{"compound": "Al₂GaInO₆", "space_group": "No. 8", "system": "+3% biaxial strain parallel to (100)", "method": "HSE06@PBE", "theoretical energy band gap [eV]": 3.93}
{"compound": "BaTiTe3", "space_group": "P63/mmc", "system": "-1% biaxial strain in the (0001) plane", "method": "r²SCAN", "lattice parameter a [Å]": 7.611, "c [Å]": 6.410, "crystallographic density Dx [g/cm³]": 5.866, "mean nearest-neighbour distance [Å]": 2.979, "distance from tellurium to the closest atom in its first coordination shell [Å]": 2.772, "first-shell Te bond distance (max.) [Å]": 2.772}
{"compound": "zinc-blende InAs", "space_group": "F-43m", "experiment": "band gap = 0.36 eV", "method": "PBE0", "theoretical smallest valence-to-conduction band gap at the same k-point [eV]": 0.839}
{"compound": "Al₃GaO₆", "space_group": "No. 146", "system": "-3% strain along [0001], no Poisson relaxation", "method": "AM05", "remark": "doubtful: it includes the strain energy of another functional's geometry", "strain energy Es [meV per atom]": 2.135}
{"compound": "cubic perovskite RbZnF3", "space_group": "Pm-3m", "system": "+2.25% shear strain between [110] and [001]", "method": "PBEsol", "remark": "without LO-TO splitting", "highest-frequency Γ mode without LO–TO splitting [cm^-1]": 382}
{"compound": "WSSe", "system": "sheet, +1.6% biaxial strain in its plane", "method": "PET-MAD-S 1.6 (machine-learned potential)", "remark": "without LO-TO splitting", "highest-frequency Γ mode without LO–TO splitting [cm^-1]": 402}
{"compound": "CeVO4", "space_group": "I41/amd", "method": "r²SCAN", "remark": "doubtful", "DOS near EF (about ±0.4 eV) [states/eV per atom]": 0.599, "spin polarization ratio near the Fermi energy [%]": 91.85}
{"compound": "I₂K₂P₂Zn₃", "space_group": "No. 46", "method": "PET-OMAD-S (machine-learned potential)", "remark": "doubtful; without LO-TO splitting", "highest-frequency Γ mode without LO–TO splitting [cm^-1]": 426}
{"compound": "Bi2Sb4SeTe8", "space_group": "Cm", "system": "+1.5% biaxial strain in the (100) plane", "method": "PBE+D3(BJ)", "strain energy Es [meV per atom]": 2.274, "average in-plane normal stress (+ tensile, − compressive) [GPa]": 0.757}
{"compound": "tetragonal perovskite SRO", "space_group": "No. 140", "system": "+2.4% strain along [100], no Poisson relaxation", "experiment": "unstrained SrRuO3 (perovskite, Pnma): ordered moment = 1.4 μB (for Ru, neutron diffraction)", "method": "AM05", "DOS near EF (about ±0.2 eV) [states/eV per atom]": 0.602, "spin polarization ratio near the Fermi energy [%]": -17.67, "largest on-site spin moment [μ_B]": 1.073}
{"compound": "double perovskite LiSr2ReO6", "space_group": "Fm-3m", "system": "+3% uniaxial strain along [111], other dimensions held", "method": "r²SCAN", "mean nearest-neighbour distance [Å]": 2.076, "distance from lithium to the closest atom in its first coordination shell [Å]": 2.089, "first-shell Li bond distance (max.) [Å]": 2.089}
{"compound": "CK₄SeZn", "space_group": "No. 160", "system": "-3% biaxial strain parallel to (0001)", "method": "LDA", "atomic volume [Å3/atom]": 27.1}